| Compound | Symmetry | System | Functional | Theoretical E_g [eV] | measured |
|---|---|---|---|---|---|
| orthorhombic TiSiGe | Pnma | - | DFT-PBEsol | 0.00 | - |
| orthorhombic Rb2AgSb | Cmcm | +0.8% equibiaxial strain in (100) | HSE06@PBE | 1.77 | - |
| trigonal Cu2AlGaO4 | P-3m1 | - | DFT-PBEsol | 1.36 | CuAl0.5Ga0.5O2 (alloy, R-3m): band gap 2.84 eV (optical absorption) |
| 4H-SiC | P63mc | -1.6% biaxial strain in the (0001) plane | DFT-PBEsol | 1.97 | unstrained SiC (4H, P63mc): band gap 3.26 eV (indirect) |
| rutile (TiO2) | - | - | HSEsol | 3.28 | band gap 3.05 eV (rutile, approximate) |
| hexagonal WSnS2Te2 | P-6m2 | 6 GPa | PBE+D3(BJ) | 0.00 | - |
| rhombohedral Ca2F3Cl | R3m | 2 GPa | DFT-PBEsol | 5.93 | - |
| marcasite-type OsP2 | Pnnm | -2% uniaxial strain along [100] | DFT-PBEsol | 0.78 | unstrained OsP2 (Pnnm): optical gap 1.2 eV (ceramic, 298 K, approximate, sintered sample, diffuse reflectance) |